Simulation summary

## Ga8Se5S3, sheet
PBEsol+D3(BJ) results
calculated Eg: 2.06 eV

## (001) orthorhombic SrH2 surface, film thickness 10.8 Å
DFT (r2SCAN) results
calculated Eg: 3.52 eV

## (0001) hexagonal Lu2O3 surface, film thickness 17.3 Å
WC results
calculated Eg: 3.63 eV
experimental value: bulk Lu2O3 (Ia-3): band gap 5.5 eV

## rock-salt ScN in Fm-3m
DFT (r2SCAN) results
calculated Eg: 0.35 eV
experimental value: band gap 1.2 eV (rock salt, ARPES)

## Li4Br3Cl in Pm-3m
DFT (PBE) results
calculated Eg: 5.06 eV

## zinc-blende GaN
DFT (PBEsol) results
calculated Eg: 1.50 eV
experimental value: band gap 3.3 eV (cubic)

## Cd2AsI in P3m1, two-dimensional structure, 1L nanosheet
hybrid DFT (HSE06) results
calculated Eg: 1.07 eV

## Hf3ZrS4Se4 in P3m1, two-dimensional structure, 1L nanosheet
HSE06@PBE results
calculated Eg: 1.54 eV

## (10-10) 2H-Si surface, slab thickness 6.6 Å, H-passivated
HSEsol results
calculated Eg: 1.72 eV
experimental value: bulk Si (4-layer polytype, P63/mmc): band gap 1.2 eV (optical transmission)

## BaNCSCl in P21/m
revPBE results
calculated Eg: 4.05 eV

## ZrTiO4 in Pc
DFT (PBEsol) results
calculated Eg: 2.85 eV
experimental value: ZrTiO4 (alloy, Pbcn): band gap 3.65 eV (diffuse reflectance at room temperature)

## (10-10) TaGeC2 surface in P63mc, film thickness 5.6 Å
r2SCAN+rVV10 results
calculated Eg: 0.00 eV

## copper arsenide CuAs2 in Pnnm, (100) facet, film thickness 4.7 Å
PW91 results
calculated Eg: 0.00 eV

## magnesium zinc oxide Mg2ZnO3 in I4/mmm, (001) facet, film thickness 12.7 Å
PBE0@PBE results
calculated Eg: 4.78 eV

## (010) monoclinic ZrO2 surface in P21/c, film thickness 10.4 Å
hybrid DFT (HSE06) results
remark: doubtful: the cell's symmetry or starting geometry may have kept it from a lower structure
calculated Eg: 3.08 eV
experimental value: bulk ZrO2 (P21/c): band gap 5.3 eV

## tin oxide SnO2 in P3121, (0001) facet, film thickness 12.5 Å
HSE06@PBE results
calculated Eg: 3.13 eV
experimental value: bulk SnO2 (P42/mnm): band gap 3.6 eV (300 K, optical)

## indium sulfide In2S3 in R-3c, (10-11) facet, film thickness 11.0 Å
HSE06@PBE results
calculated Eg: 1.84 eV
experimental value: bulk In2S3 (β, I41/amd): band gap 2.0 eV (direct)

## Hf3S2Se2Te2 in C2
hybrid DFT (HSE06) results
calculated Eg: 0.87 eV

## (11-20) wurtzite LiCl surface, film thickness 7.9 Å
vdW-DF-cx results
calculated Eg: 5.96 eV
experimental value: bulk LiCl (rock salt, Fm-3m): band gap 9.4 eV (mostly low-temperature values)

## LiBiCl2Br2 in Cmmm, two-dimensional structure, N = 2 layers
PBE0@PBE results
calculated Eg: 4.38 eV

## GaAl5PAs5 in Pm
HSE06@PBE results
calculated Eg: 1.99 eV

## InGa3O6 in R3
HSEsol results
calculated Eg: 3.78 eV
experimental value: (In0.25Ga0.75)2O3 (alloy): band gap 4.55 eV (film)

## ordered Sn0.5Ge0.5S2 in P2/m, two-dimensional structure, N = 2 layers
LDA (VWN) results
calculated Eg: 0.70 eV

## SnGe in R-3m, (11-20) surface, 4.3 Å film, hydrogen-capped
DFT (PBEsol) results
calculated Eg: 1.46 eV

## (001) trirutile MgTa2O6 surface, film thickness 13.8 Å
HSE06@PBE results
calculated Eg: 4.69 eV
experimental value: MgTa2O6 (P42/mnm): optical gap 4.28 eV (at an unstated temperature, from the absorption edge in transmission, on a single crystal)

## ordered Cd0.5Zn0.5S in R3m
HSE06@PBE results
calculated Eg: 2.31 eV

## Mg3ZnO4, (100) film, about 8 Å thick, with Sn for the outermost Mg
HSE06@PBE results
calculated Eg: 2.08 eV

## WN2 in P63/mmc
DFT (PBE) results
calculated Eg: 1.23 eV

## (11-20) ordered InP0.8Sb0.2 surface in R3m, film thickness 8.5 Å
vdW-DF-cx results
calculated Eg: 1.16 eV

## (100) ZrSiS surface in P4/nmm, film thickness 10.5 Å
DFT (PBE) results
calculated Eg: 0.00 eV
experimental value: bulk ZrSiS (tetragonal layered, P4/nmm): band gap 0 eV (metallic, no gap)

## yttrium lutetium sulfide YLuS3 in R32
mBJ results
calculated Eg: 3.39 eV

## Fe3Co2Ni intermetallic in Cmmm, (100) facet, film thickness 3.8 Å
DFT (PBE) results
calculated Eg: 0.00 eV